| Formula | Symmetry | System | Theory | Remark | Result | observed |
|---|---|---|---|---|---|---|
| ordered Mg0.5Zn0.5Te | R3m | - | AM05 | - | volume 31.5 A^3/atom | - |
| TaCr3Si4 | R3 | +3% uniaxial strain along [0001] | r²SCAN | - | density of states within about 0.2 eV of the Fermi energy 0.815 states/eV per atom | - |
| Ge2Mn3O8 | P21/c | - | PBE+U | - | magnetic moment per atom 1.00 μ_B/atom | - |
| Al5CuCo | Cm | uniaxial strain ∥ [010]: +2.4% | PBEsol | - | density of states within about 0.2 eV of the Fermi energy 0.397 states/eV per atom; energy relative to the unstrained structure 4.507 meV atom⁻¹; uniaxial stress (+ tensile, − compressive) 4.082 GPa | - |
| ordered In0.75Ga0.25Sb | Cm | -0.5% (001) biaxial strain | MACE-MPA-0 (machine-learned potential) | - | volume 34.3 A^3/atom | - |
| α-quartz SiO2 | P3221 | +0.8% biaxial strain in the (0001) plane | non-SCC DFTB (tight binding) | - | volume 12.5 A^3/atom | unstrained SiO2 (P3121): volume 12.58 Å³/atom (diffraction) |
| LaAu | Cmcm | +1% biaxial strain in the (001) plane, other dimensions held | PBEsol | - | density of states within about 0.2 eV of the Fermi energy 0.745 states/eV per atom; ⟨vF⟩ 4.331 10⁵ m/s; energy relative to the unstrained structure 2.532 meV atom⁻¹; average in-plane normal stress (+ tensile, − compressive) 1.462 GPa | - |
| Ti8CN7 | Cmmm | - | r²SCAN | - | volume 9.6 A^3/atom | - |
| Al6FeMo | C2/m | -1.2% (100) biaxial strain | EAM (force field) | doubtful: it relaxed to a cell whose proportions differ from the given one's by over 8% | volume 16.1 A^3/atom | - |
| GeWS2Te2 | P3m1 | - | rev-vdW-DF2 | - | density of states within about 0.2 eV of the Fermi energy 0.591 states/eV per atom | - |
| aluminum antimonide | - | - | PBEsol | - | modulus of rigidity (Hill average) 29.17 GPa; Young's modulus (Voigt–Reuss–Hill average) 74.11 GPa; elastic stiffness coefficient c11 80.76 GPa; elastic stiffness coefficient c12 40.36 GPa; elastic stiffness coefficient c44 37.31 GPa | shear modulus 31.1 GPa (zincblende, isotropic polycrystal average), Young's modulus 79.4 GPa (zincblende, isotropic polycrystal average), C11 89.4 GPa (ZnS type, single crystal, adiabatic), C12 43.4 GPa (cubic), C44 41.5 GPa (single crystal, 298 K, adiabatic) |
| ordered AlAs0.875Sb0.125 | Pm | (001)-plane biaxial strain: +2%, cell clamped out of plane | PBEsol | without LO-TO splitting | highest phonon wavenumber at q = 0 (without LO–TO splitting) 353 1/cm | - |
| Al2Sc2YAs5 | R3m | - | PBE | - | ΔHf -0.86 eV per atom | - |
| HfSn3O8 | C222 | - | PBEsol+U | - | effective mass of electrons 0.32 m0 | - |
| In2GaAlP4 | P3m1 | - | PBEsol | - | ΔHf -0.32 eV per atom | - |
| TiNbSr2O6 | P4/mmm | +4.5% (100) biaxial strain | rev-vdW-DF2 | - | volume 13.7 A^3/atom | - |